[PBE+D3(BJ)] ZnSCl in P21/m: mean distance from the Zn site to its 2 nearest neighbours = 2.373 Å
[GGA-PBE] In3GaSe3S, sheet, +1.5% biaxial strain in its plane: calculated band gap = 1.5 eV
[DFT-LDA] Na2CdSe2 in Ibam, on the lattice of Na2ZnSe2: calculated band gap = 1.4 eV
[GGA-PBEsol] trigonal YSc2Ga3N6 in P3m1, trigonal, at 6 GPa: mean electron effective mass = 0.39 m_e
[GGA-PBE] tetragonal Ba2Hf2O5S in I4/mmm, tetragonal, -2.25% uniaxial strain along [110], other dimensions held: mean electron effective mass = 0.42 m_e
[GGA-PBEsol] tetragonal ordered Hf0.25Zr0.5Ti0.25Se2 in P-4m2, tetragonal (remark: doubtful: it includes the strain energy of another functional's geometry): formation energy = -1.0 eV/atom
[GGA-PBE] monoclinic ordered Zr0.25Ti0.75O2 in C2/m, monoclinic, at 12 GPa: volume = 11 Å³/atom
[r²SCAN] ThAu2Al2 in P4/nmm, +1.5% biaxial strain in the (110) plane (remark: without LO-TO splitting): highest zone-center phonon frequency = 326 cm-1
[PET-OMat-S (machine-learned potential)] monoclinic ordered PtGe0.5Si0.5 in P2_1/m, monoclinic: volume = 16 Å³/atom
[DFT-LDA] HfPtCl6 in P312, at 3 GPa: density of states within about 0.2 eV of the Fermi level = 0.796 states/eV per atom
[GGA-PBE] vacancy-ordered double perovskite Rb2TeCl6 in Fm-3m, cubic, -1.2% biaxial strain in the (001) plane: energy relative to the unstrained cell = 0.695 meV/atom, mean in-plane stress, positive in tension = -0.209 GPa
[GGA-PBEsol] monoclinic ordered Sn0.25Si0.75O2 in C2, monoclinic, -2.4% biaxial strain in the (001) plane: hole mass (harmonic mean over directions) = 3.485 m_e, energy relative to the unstrained cell = 2.562 meV/atom, mean in-plane stress, positive in tension = -0.767 GPa
[MACE-MPA-0 (machine-learned potential)] LiAgBi2O6 in R32: volume = 14 Å³/atom
[GGA-PBE] ScNbVMo in Pm, +2.25% uniaxial strain along [100]: calculated band gap = 0.0 eV
[GFN1-xTB (tight binding)] tetragonal ordered Sn0.1Si0.4Ge0.5 in I-4, tetragonal (remark: doubtful): mean electron effective mass = 0.32 m_e
[GGA-PBEsol] trigonal WSiC2 in P3m1, trigonal, +1% biaxial strain in the (0001) plane, other dimensions held: energy relative to the unstrained cell = 3.716 meV/atom, mean in-plane stress, positive in tension = 5.088 GPa
[DFT-LDA] CuCr2S4 in Fd-3m, started as Fd-3m: net magnetic moment = 0.7 μB/atom; vs observed: saturation moment per atom = 0.6571 μB (polycrystal, 4.2 K, pendulum magnetometer)
[GGA-PBEsol] hexagonal Pt6GeSi2 in P-6, hexagonal, -1.5% biaxial strain in the (0001) plane: volume = 15 Å³/atom
[GGA-PBEsol] hexagonal LiGaGe in P6_3mc, hexagonal, +2% biaxial strain in the (0001) plane: strain normal to the (0001) plane = -0.699 %
[PBE+D3(BJ)] rhombohedral Bi2TeI in R-3m, rhombohedral, +1.5% biaxial strain in the (0001) plane, other dimensions held: calculated band gap = 0.0 eV
[PW91] alpha-Ti in P6_3/mmc, hexagonal, +2.4% biaxial strain in the (0001) plane: density of states within about 0.2 eV of the Fermi level = 1.122 states/eV per atom, mean Fermi velocity = 2.624 10⁵ m/s, energy relative to the unstrained cell = 8.571 meV/atom, mean in-plane stress, positive in tension = 4.384 GPa
[GFN1-xTB (tight binding)] trigonal In6SbAs2P3 in P31m, trigonal, +2% biaxial strain in the (0001) plane: volume = 29 Å³/atom
[revPBE] Sn3SSe5, sheet, +2% biaxial strain in its plane (remark: doubtful): ionization energy = 6.0 eV
[GGA-PBE] rutile SnO2 in P4_2/mnm, tetragonal: elastic constant C33 = 347.5 GPa, elastic constant C44 = 83.76 GPa, Poisson's ratio (Hill average) = 0.278; vs observed: C33 = 449.6 GPa (cassiterite (rutile structure), 298 K), C44 = 103 GPa (single crystal, ultrasonic pulse superposition), Poisson's ratio = 0.29 (298 K)
[GGA-PBEsol] trigonal ordered ZnS0.75Se0.25 in P3m1, trigonal: lowest optical phonon at the zone centre (negative if imaginary) = 45.81 cm⁻¹
[MACE-MPA-0 (machine-learned potential)] orthorhombic Ni3Zn3Sn2 in Pmm2, orthorhombic: volume = 15 Å³/atom
[PBE+U] tetragonal CaCo11O16 in P-4m2, tetragonal: volume = 10 Å³/atom
[mBJ] β-quartz GeO2 (remark: doubtful): hole mass (harmonic mean over directions) = 4.707 m_e
[GGA-PBE] monoclinic ordered Zr0.25Ti0.75Si in Pm, monoclinic: density of states within about 0.2 eV of the Fermi level = 0.319 states/eV per atom
[PET-OMat-S (machine-learned potential)] Nb2CN in P-3m1, -1% biaxial strain in the (0001) plane: volume = 11 Å³/atom
[GGA-PBEsol] monoclinic HfO2: bulk modulus = 203 GPa; vs observed: bulk modulus = 195 GPa (X-ray diffraction under pressure)
[GGA-PBEsol] monoclinic GaAlO3 in Cm, monoclinic, +1% uniaxial strain along [001]: longest distance from Ga to its first shell of neighbours = 2.051 Å, mean transverse strain = -0.338 %